Calculated properties

MgCd5S3Te3 [Pm], neutral S vacancy (next to 2 Cd and 2 Mg), 24-atom cell, from the pure elements / DFT (PBE) / E_f 2.96 eV
zinc silicate-II, (110) slab, slab thickness = 9.9 Å / SevenNet-0 (machine-learned potential) / surface energy per unit area 0.82 J/m²
PtCuAl₄ [P4/mmm], Co_{Cu}, 1/4 substitution / SevenNet-l3i5 (machine-learned potential) / substitutional energy -0.74 eV
WN [P63mc] / DFT (PBEsol) (remark: doubtful: it includes the strain energy of another functional's geometry) / enthalpy of formation -0.21 eV atom⁻¹; vs lab value: WN (phase not stated): formation enthalpy -24 kJ/mol
BaPbSO5 [Cm] / DFT (PBE) / volume per atom 17.8 Å3/atom
ScAl₅N₆ [C2/m], (010) slab, slab thickness = 8.8 Å / hybrid DFT (HSE06) / computed electronic band gap 1.89 eV
MgZn₃O₄ [Pm3̄m], Fᵢ×, 32 atoms per supercell / DFT (PBE) / maximum host-atom displacement 1.820 Å
RbLuOS [R3m], (112̄0) slab, slab thickness = 5.5 Å / PBE+D3(BJ) (remark: doubtful: it includes the strain energy of another functional's geometry) / surface energy per unit area 0.71 J/m²
Ga₂TeSe [P3m1], nanosheet, 1L nanosheet / HSE06@PBE / computed minimum direct band gap 1.921 eV; vs lab value: GaTe0.5Se0.5 (alloy, monoclinic, C2/m): band gap 1.8 eV (nanostructure, photoluminescence)
HfZrTiN3 [P3m1], P substituting for N (next to 3 Hf and 3 Zr), 8.33% P / DFT (PBEsol) / density of states N(E) averaged over approximately EF ± 0.4 eV 0.354 states/eV per atom
B2 TiZn, (110) slab, slab thickness = 4.4 Å / DFT (PBEsol) / work function Φ 4.41 eV
RbAgO [I4/mmm], Co_{Ag}, 1/12 substitution / PBE0 (remark: doubtful) / computed maximum gap around the Fermi energy 2.893 eV / net spin magnetisation per cell 2 Bohr magnetons